Computed values

According to HSE06+D3(BJ), C₅H₈N₄O₄ (#9) (at a pressure of 2 GPa) has a volume of 8.5 Å³ per atom. Measurements on C5H8N4O4 (Cc) at ambient pressure find a volume of 9.37 Å³/atom (100 K, diffraction). According to GGA-PBEsol, Ag₂Br₅In (#63) has a volume of 30.3 Å³ per atom. According to GGA-PBEsol, CGeSi₆Sn₄ (#1) (at a pressure of 4 GPa) has a volume of 21.2 Å³ per atom. According to PET-MAD-S 1.6+D3(BJ) (machine-learned potential), C₁₇H₁₅NO₄ (#1) (+1% biaxial strain parallel to (001)) has a volume of 9.4 Å³ per atom. In experiments on unstrained C17H15NO4 (P1), the volume is 10.02 Å³/atom (293 K, diffraction). At the SevenNet-l3i5 (machine-learned potential) level, Ge₅SiZr₆ (#5) shows a volume of 19.0 Å³ per atom. At the GGA-PBEsol level, UCo5Si3 (P4/mmm) shows a volume of 12.2 Å³ per atom. At the TM level, CdPb₃Se₄ (#139) shows a volume of 27.4 Å³ per atom. At the PET-MAD-S 1.6 (machine-learned potential) level, BeCd₃S₂Te₂ (#25) shows a volume of 26.7 Å³ per atom. At the r2SCAN+D3(BJ) level, MgO₃Si post-perovskite (+2.4% uniaxial deformation along [100]) shows a volume of 8.2 Å³ per atom. In experiments on unstrained MgO3Si (Pbca), the volume is 10.39 Å³/atom (diffraction). According to r²SCAN, AgIr₂PtW₄ (#25) (-1% biaxial strain parallel to (001)) has a volume of 15.1 Å³ per atom. At the PET-OMat-S (machine-learned potential) level, antiperovskite AlCLu₃ shows a volume of 21.3 Å³ per atom. According to GGA-PBEsol, Co₂Ni₂Pt₅Ru (#10) has a volume of 13.2 Å³ per atom. At the r²SCAN level, RuTa₂ (#12) (-1.2% uniaxial deformation along [100]) shows a volume of 16.5 Å³ per atom. According to r²SCAN, HgIn₂S₄ (#82) has a volume of 26.2 Å³ per atom. When HgIn2S4 (Fd-3m) is measured, the volume is 22.57 Å³/atom (diffraction). At the PET-MAD-S 1.6 (machine-learned potential) level, CGe₂Si₅ (#156) (at a pressure of 12 GPa) shows a volume of 16.4 Å³ per atom. At the GGA-PBEsol level, CdZn5SSe5 (P3m1) shows a volume of 22.8 Å³ per atom. At the GGA-PBEsol level, Cd₂MgO₅Zn₂ (#119) (-1.6% biaxial strain parallel to (001)) shows a volume of 13.4 Å³ per atom. At the vdW-DF-cx level, GeMgTe₂ (#123) shows a volume of 26.9 Å³ per atom. At the vdW-DF2 level, CuLiO₄Sr₂ (#123) shows a volume of 14.4 Å³ per atom. At the r²SCAN level, Al₂O₇W₂ (#12) (at a pressure of 5 GPa) shows a volume of 10.7 Å³ per atom. At the PET-OMat-S (machine-learned potential) level, In₃MnNi₂ (#123) shows a volume of 16.3 Å³ per atom. According to vdW-DF3-opt2, Ag₂AlAuSc₄ (#166) has a volume of 19.4 Å³ per atom. According to HSEsol, Ca2LuPt7P3 (I-4m2) has a volume of 16.9 Å³ per atom. According to PET-OMat-S (machine-learned potential), Co₂HfSi₂ (#139) has a volume of 13.4 Å³ per atom. At the GGA-PBEsol level, Fe₅MnPd₂ (#47) shows a volume of 12.6 Å³ per atom. According to rev-vdW-DF2, F₆Mo (#229) (at a pressure of 6 GPa) has a volume of 14.8 Å³ per atom. Measurements on F6Mo (Pnma) at ambient pressure find a volume of 14.84 Å³/atom (diffraction). At the GGA-PBEsol level, Co₂CrGe (#123) (+1.6% biaxial strain parallel to (110)) shows a volume of 11.6 Å³ per atom. At the GGA-PBEsol level, GaAsO3 (R3m) shows a volume of 12.4 Å³ per atom. According to r²SCAN, CoMnNi₃ (#107) (remark: doubtful: the cells may be in different spin or electronic states, so their differences needn't come from the stated change) has a volume of 11.4 Å³ per atom. At the r²SCAN level, In3BSb4 (Amm2) shows a volume of 30.6 Å³ per atom. According to r²SCAN, Ru7Mn3 (P3m1) has a volume of 12.7 Å³ per atom. At the GGA-PBEsol level, AlCo₂Hf₂InIr₂ (#115) shows a volume of 15.1 Å³ per atom.